{"formula": "RhCu2Mg3", "sg": "P4/mmm", "xc": "r2SCAN meta-GGA", "lowest optical phonon at the zone centre (negative if imaginary) [cm⁻¹]": 106.8}
{"formula": "ScCu₂Al₃", "sg": "P6/mmm", "xc": "DFT (PBEsol)", "density of states within about 0.2 eV of the Fermi level [states/eV per atom]": 0.290, "shear modulus (Hill average) [GPa]": 78.06, "Young's modulus (Hill average) [GPa]": 189.3, "elastic constant C11 [GPa]": 199.0, "elastic constant C12 [GPa]": 51.48, "elastic constant C13 [GPa]": 63.97}
{"formula": "Pd₃Au", "sg": "I4/mmm", "case": "at a pressure of 2 GPa", "xc": "HISS", "remark": "doubtful: it relaxed to a cell whose proportions differ from the given one's by over 8%", "density of states within about 0.2 eV of the Fermi level [states/eV per atom]": 0.658, "mean Fermi velocity [10⁵ m/s]": 5.293}
{"formula": "Ge₂STe", "sg": "R3m", "case": "at a pressure of 6 GPa", "xc": "r2SCAN+rVV10", "change in volume [%]": -10.88}
{"formula": "Al4P3As", "sg": "P-4m2", "xc": "HSE06 hybrid DFT", "mean electron mass [m_e]": 0.30}
{"formula": "zinc-blende CdSe", "sg": "F-43m", "case": "under biaxial strain of -3% in the (111) plane", "xc": "SevenNet-0 (machine-learned potential)", "energy relative to the unstrained cell [meV/atom]": 12.31, "mean in-plane stress, positive in tension [GPa]": -2.243}
{"formula": "SrMgSb", "sg": "I4/mmm", "case": "at a pressure of 8 GPa", "xc": "SOGGA", "lowest optical phonon at the zone centre (negative if imaginary) [cm⁻¹]": 72.34}
{"formula": "CaBr₄", "sg": "P-1", "xc": "DFT (PBEsol)", "mean electronic relative permittivity": 5.063, "long-wavelength refractive index (mean over directions)": 2.250}
{"formula": "KCl₂", "sg": "I4/mmm", "xc": "HSE06 hybrid DFT", "calculated band gap [eV]": 4.4}
{"formula": "RuCu₃", "sg": "Cmmm", "xc": "DFT (PBEsol)", "density of states within about 0.2 eV of the Fermi level [states/eV per atom]": 0.381, "shear modulus (Hill average) [GPa]": 80.44, "Young's modulus (Hill average) [GPa]": 213.5, "Drude plasma energy (mean over directions) [eV]": 5.616, "resistivity times mean free path, ρλ (mean over directions) [10⁻¹⁶ Ω m²]": 10.75, "Poisson's ratio (Hill average)": 0.327}
{"formula": "TaNi₆Sn", "sg": "P4/mmm", "xc": "HSE06 hybrid DFT", "elastic constant C33 [GPa]": 288.8, "elastic constant C44 [GPa]": 108.5, "Poisson's ratio (Hill average)": 0.302, "longitudinal speed of sound in a polycrystal [km/s]": 5.457, "transverse speed of sound in a polycrystal [km/s]": 2.905, "elastic Debye temperature [K]": 419.3}
{"formula": "RuCo₂NiSi₈", "sg": "P4/mmm", "case": "under biaxial strain of +3% in the (001) plane", "xc": "GFN1-xTB (tight binding)", "volume [Å³/atom]": 15}
{"formula": "TaNbMoAl", "sg": "P4mm", "xc": "HSE06 hybrid DFT", "density of states within about 0.2 eV of the Fermi level [states/eV per atom]": 0.461, "mean Fermi velocity [10⁵ m/s]": 3.971}
{"formula": "YNi₂GeAs", "sg": "Fmm2", "xc": "DFT-LDA", "density of states within about 0.4 eV of the Fermi level [states/eV per atom]": 0.520}
{"formula": "Cd2Pb2BiAs3", "sg": "C2", "xc": "PET-MAD-S 1.6 (machine-learned potential)", "energy of formation [eV/atom]": 0.0}
{"formula": "HfNb2TiC4", "sg": "P2/m", "xc": "vdW-DF", "energy of formation [eV/atom]": -0.9}
{"formula": "VMo5Ge2", "sg": "P-4m2", "case": "on the lattice of TiMo5Ge2", "xc": "r2SCAN meta-GGA", "resistivity from phonons at 300 K (in the basal plane) [μΩ cm]": 23.53, "resistivity from phonons at 300 K (along c) [μΩ cm]": 24.64, "electron-phonon coupling constant λ": 0.558, "electrons' mean free path at 300 K [nm]": 4.774}
{"formula": "Ba₂SrAu₃O₆", "sg": "C2/m", "xc": "SevenNet-0 (machine-learned potential)", "transverse speed of sound in a polycrystal [km/s]": 1.257, "elastic Debye temperature [K]": 149.4}
{"formula": "SnHfO₃", "sg": "P2₁/m", "xc": "HSE06 hybrid DFT", "calculated band gap [eV]": 2.5}
{"formula": "PbHg2TeSSe", "sg": "P21", "xc": "HSE12", "calculated band gap [eV]": 2.0}
{"formula": "Cu₂GeS₃", "sg": "Imm2", "case": "uniaxial [010] strain of -0.75%", "xc": "r2SCAN meta-GGA", "remark": "without LO-TO splitting", "top optical phonon [cm-1]": 401}
{"formula": "SrCaCl₄", "sg": "P4/mmm", "case": "superlattice, 1/1 stacking", "xc": "DFT (PBEsol)", "shear modulus (Hill average) [GPa]": 13.70, "Young's modulus (Hill average) [GPa]": 36.96, "Poisson's ratio (Hill average)": 0.348, "longitudinal speed of sound in a polycrystal [km/s]": 4.518, "transverse speed of sound in a polycrystal [km/s]": 2.179, "elastic Debye temperature [K]": 246.7}
{"formula": "Ba2PtH4", "sg": "I4/mmm", "xc": "BLYP+D3(BJ)-ATM", "bulk modulus [GPa]": 38}
{"formula": "RuAgO₃", "sg": "Pmmm", "xc": "BEEF-vdW", "volume [Å³/atom]": 13}
{"formula": "NaHf₂N₃", "sg": "P-3m1", "xc": "r2SCAN meta-GGA", "energy of formation [eV/atom]": -1.8}
{"formula": "AgCu₂Br₄", "sg": "I-4", "xc": "HSE06 hybrid DFT", "volume [Å³/atom]": 28}
{"formula": "LiPbTeF", "sg": "P4/nmm", "case": "at a pressure of 6 GPa", "xc": "DFT (PBEsol)", "lowest optical phonon at the zone centre (negative if imaginary) [cm⁻¹]": 52.41}
{"formula": "Ta₅Mo", "sg": "Cmmm", "xc": "EAM (force field)", "shear modulus (Hill average) [GPa]": 73.37, "Young's modulus (Hill average) [GPa]": 196.1, "highest zone-centre vibration of the computed cell [cm⁻¹]": 194.5, "Poisson's ratio (Hill average)": 0.337, "longitudinal speed of sound in a polycrystal [km/s]": 4.345, "transverse speed of sound in a polycrystal [km/s]": 2.157}
{"formula": "arsenopyrite FeAsS", "case": "at a pressure of 4.5 GPa", "xc": "DFT (PBEsol)", "bulk modulus [GPa]": 186, "observed": "FeAsS (P21/c): bulk modulus = 123 GPa (powder, synchrotron X-ray diffraction in a diamond anvil cell to 28.2 GPa)"}
{"formula": "W₃Mo₆Mn₂Cr", "sg": "Imm2", "xc": "r2SCAN meta-GGA", "density [g/cm³]": 12.28, "mean distance to the nearest neighbour [Å]": 2.654, "lattice constant a [Å]": 4.348, "lattice constant b [Å]": 13.04, "lattice constant c [Å]": 6.151, "mean distance from Cr to its 8 nearest neighbours [Å]": 2.655}
{"formula": "RbLiHgSe₂", "sg": "I-4m2", "xc": "DD-r2SCANH", "calculated band gap [eV]": 1.9}
{"formula": "Cd₂Ge₂AsP₃", "sg": "C2", "xc": "HISS", "calculated band gap [eV]": 1.9}